formula; symmetry; method; average volume per atom [Å^3/atom]; expt.
NaSCN; Pnma; PBE; 20.0; volume 19.36 Å³/atom (diffraction)
Ir₃In₂S₂; R3̄m; r2SCAN; 18.0; -
Ra₂LaBiO₆; C2/m; r2SCAN; 17.6; -
VBO₃; P1̄; PBE; 8.1; VBO3 (R-3c): volume 8.64 Å³/atom (diffraction)
LuPd2Bi; Fm-3m; r2SCAN; 19.8; -
Pb₂FeTaO₆; R3m; r2SCAN+U; 12.9; -
TiBeGe; P4/nmm; r2SCAN+rVV10; 13.2; -
Li₄Mo₅F₁₉; C2/c; r2SCAN+U; 12.1; -
NaFe2Cl7; C2/c; r2SCAN+U+rVV10; 22.0; -
Rb₂BrCl; R3̄m; PBE; 40.3; -
Au₃I₂Cl; Cmme; rev-vdW-DF2; 29.8; -
K₂SeS₂; Cmc2₁; r2SCAN; 28.0; -
Cu3SiSe4; I-42m; PBE; 21.1; -
Sr₂Ag₂C₁₂Se₃; P3; r2SCAN+rVV10; 15.1; -
EuNiPt; P63/mmc; PBE; 20.7; -
YAgO₂; R3̄m; r2SCANh; 16.4; -